We ran r2SCAN on Sc substituting for Cu in Ba2CuO3 (Immm) (1 in 5) and found that its lattice parameter a is 3.747 Å, its b lattice parameter is 4.360 Å, its c lattice constant is 12.98 Å, its avg. dopant–NN distance (4 neighbors) is 2.034 Å and its per-atom volume change ΔV/V0 is 3.840 %.
When P_S in ordered InTe0.4Se0.4S0.2 (R3m) (1 of 4 replaced) is calculated with r2SCAN, the lattice parameter a is 4.205 Å, the c lattice constant is 51.93 Å, the avg. dopant–NN distance (6 neighbors) is 2.810 Å and the per-atom volume change ΔV/V0 is -1.406 %.
When ScBN2 (P3m1) is calculated with PBEsol, the lattice parameter a is 3.044 Å, the c lattice constant is 4.980 Å, the theoretical density is 3.481 g/cc, the mean nearest-neighbour distance is 1.688 Å and the mean Sc–neighbor distance (4 nearest neighbors) is 2.008 Å.
We ran HSE06 on silver thioaluminate (AgAlS2) (Fdd2) and found that its lattice parameter a is 8.113 Å, its b lattice parameter is 8.113 Å, its c lattice constant is 10.38 Å, its theoretical density is 3.867 g/cc, its mean nearest-neighbour distance is 2.338 Å and its mean Al–neighbor distance (4 nearest neighbors) is 2.259 Å. In the lab, AgAlS2 (chalcopyrite, I-42d) shows a density of 3.94 g/cm³.
We ran PBEsol on NiPt2 (I4/mmm) and found that its lattice parameter a is 2.718 Å, its c lattice constant is 11.02 Å, its theoretical density is 18.32 g/cc, its mean nearest-neighbour distance is 2.588 Å and its smallest interatomic separation is 2.588 Å.
When FeRbCs2F6 (Fm-3m) is calculated with r2SCAN, the lattice parameter a is 9.224 Å.
When Ta4SrO11 (P6322) is calculated with r2SCAN, the lattice parameter a is 6.263 Å and the c lattice constant is 12.36 Å. As measured, it has a = 6.254, c = 12.332 Å (295 K, diffraction).
We ran r2SCAN on Ta substituting for Nb in Nb2VMo5 (I4/mmm) (25% Ta) and found that its lattice parameter a is 6.329 Å, its c lattice constant is 6.333 Å, its avg. dopant–NN distance (8 neighbors) is 2.743 Å and its per-atom volume change ΔV/V0 is -0.091 %.
When O_F (site 3 of 4) in Y2SrF8 (C2) (1 of 24 replaced) is calculated with HSE06, the lattice parameter a is 13.17 Å, the b lattice parameter is 4.240 Å, the c lattice constant is 5.598 Å, the avg. dopant–NN distance (2 neighbors) is 2.317 Å and the per-atom volume change ΔV/V0 is 0.469 %.
When Mo substituting for W in Nb2WTiSi4 (Pmm2) (1 in 4) is calculated with r2SCAN, the lattice parameter a is 3.246 Å, the b lattice parameter is 7.824 Å, the c lattice constant is 4.838 Å, the avg. dopant–NN distance (12 neighbors) is 2.807 Å and the per-atom volume change ΔV/V0 is 0.003 %.
We ran HSE06 on Se_Si in post-perovskite magnesium metasilicate (doped with 16.7% selenium) and found that its lattice parameter a is 2.740 Å, its b lattice parameter is 9.186 Å, its c lattice constant is 6.774 Å, its avg. dopant–NN distance (6 neighbors) is 1.992 Å and its per-atom volume change ΔV/V0 is 5.398 %.
We ran r2SCAN+D3(BJ) on ordered MoVS2.5Se1.5 (Pm) and found that its lattice parameter a is 5.584 Å, its b lattice parameter is 3.219 Å and its c lattice constant is 12.28 Å.
We ran PBEsol on Cr_Fe in Fe3Mn (P63/mmc) (1 of 18 replaced) and found that its lattice parameter a is 4.882 Å, its c lattice constant is 3.876 Å, its avg. dopant–NN distance (12 neighbors) is 2.430 Å and its per-atom volume change ΔV/V0 is -0.016 %.
When Ga4Au3IrLa2 (C222) is calculated with PBEsol, the lattice parameter a is 6.139 Å, the b lattice parameter is 6.141 Å and the c lattice constant is 10.50 Å.
When Hg substituting for Au in Ag3AuSe2 (I4132) (1 in 4) is calculated with r2SCAN, the lattice parameter a is 10.04 Å, the avg. dopant–NN distance (2 neighbors) is 2.821 Å and the per-atom volume change ΔV/V0 is 0.101 %.
When magnesium selenate (MgSeO4) (Pnma) is calculated with HSE06, the lattice parameter a is 9.026 Å, the b lattice parameter is 6.777 Å and the c lattice constant is 4.948 Å.
When Al_Mg in Rh2Mg2Sr (I4/mmm) (1 of 10 replaced) is calculated with r2SCAN, the lattice parameter a is 4.328 Å, the c lattice constant is 11.08 Å, the avg. dopant–NN distance (4 neighbors) is 2.488 Å and the per-atom volume change ΔV/V0 is -1.143 %.
When Mn_Nb in rhombohedral potassium metaniobate (1 of 7 replaced) is calculated with PBEsol, the lattice parameter a is 5.596 Å, the c lattice constant is 6.852 Å, the avg. dopant–NN distance (6 neighbors) is 1.914 Å and the per-atom volume change ΔV/V0 is -3.439 %.
We ran r2SCAN on Cl_Te (site 2 of 4) in ZnHg2STe2 (Cm) (1 of 12 replaced) and found that its lattice parameter a is 14.69 Å, its b lattice parameter is 4.366 Å, its c lattice constant is 12.43 Å, its avg. dopant–NN distance (4 neighbors) is 2.979 Å and its per-atom volume change ΔV/V0 is -0.071 %.
We ran r2SCAN on FeVSb (P63/mmc) and found that its lattice parameter a is 4.400 Å, its c lattice constant is 5.367 Å, its theoretical density is 8.434 g/cc, its mean nearest-neighbour distance is 2.588 Å and its smallest interatomic separation is 2.541 Å.
We ran r2SCAN on Ga_Ge in CdAg2GeSe3Te (Cm) (1 of 4 replaced) and found that its lattice parameter a is 8.596 Å, its b lattice parameter is 8.306 Å, its c lattice constant is 7.497 Å, its avg. dopant–NN distance (4 neighbors) is 2.467 Å and its per-atom volume change ΔV/V0 is -0.337 %.
We ran PBEsol on Mg_Co in CsCl-type cobalt monosilicide (Pm-3m) (1 of 16 replaced) and found that its lattice parameter a is 2.776 Å, its avg. dopant–NN distance (8 neighbors) is 2.523 Å and its per-atom volume change ΔV/V0 is 2.594 %.
When a film with its surfaces parallel to the (0001) planes of AuPt2 (t_film ≈ 14 Å, surface ∥ parent {111}_cubic) is calculated with PBEsol, the lattice parameter a is 2.785 Å, the mean nearest-neighbour distance is 2.783 Å and the vertical distance between the top and bottom atoms is 11.66 Å.
We ran r2SCAN on Mn3Nb2Ge (P63/mmc) and found that its lattice parameter a is 4.925 Å and its c lattice constant is 8.021 Å.
We ran r2SCAN on Bi_Se (next to 1 Cd, 2 Hg and 1 Zn) in Zn3HgCd2Se6 (Cm) (1 of 18 replaced) and found that its lattice parameter a is 15.64 Å, its b lattice parameter is 4.107 Å, its c lattice constant is 10.13 Å, its avg. dopant–NN distance (4 neighbors) is 2.764 Å and its per-atom volume change ΔV/V0 is 1.280 %.
We ran r2SCAN on Hf_La in Pd2LaSb2 (Cmme) (1 of 6 replaced) and found that its lattice parameter a is 6.526 Å, its b lattice parameter is 6.555 Å, its c lattice constant is 10.72 Å, its avg. dopant–NN distance (18 neighbors) is 3.620 Å and its per-atom volume change ΔV/V0 is -0.208 %.
When a (10-10) film of Zr3Mn3Ge2Si (about 11 Å thick (on the ordered crystal's own axes)) is calculated with PBEsol, the lattice parameter a is 3.774 Å, the b lattice parameter is 6.558 Å, the mean nearest-neighbour distance is 2.543 Å and the vertical distance between the top and bottom atoms is 10.02 Å.
When Ni3BaGe2 (P63/mmc) is calculated with r2SCAN, the lattice parameter a is 4.030 Å and the c lattice constant is 15.13 Å.
We ran r2SCAN on S_As (site 2 of 2) in ordered HgGeP0.5As1.5 (C2) (doped with 8.33% sulfur) and found that its lattice parameter a is 12.62 Å, its b lattice parameter is 5.942 Å, its c lattice constant is 5.933 Å, its avg. dopant–NN distance (4 neighbors) is 2.660 Å and its per-atom volume change ΔV/V0 is 0.667 %.
When Ni11CoFe4 (P4/mmm) is calculated with PBEsol, the lattice parameter a is 3.476 Å and the c lattice constant is 14.04 Å.
When Cr_Fe in Fe3MnSi4 (R3) (1 of 12 replaced) is calculated with PBEsol, the lattice parameter a is 6.259 Å, the c lattice constant is 7.672 Å, the avg. dopant–NN distance (13 neighbors) is 2.546 Å and the per-atom volume change ΔV/V0 is 0.691 %.
When Ga3Al2P2Sb3 (R3m) is calculated with r2SCAN, the lattice parameter a is 4.156 Å, the c lattice constant is 51.02 Å, the theoretical density is 4.507 g/cc, the mean nearest-neighbour distance is 2.483 Å and the smallest interatomic separation is 2.358 Å.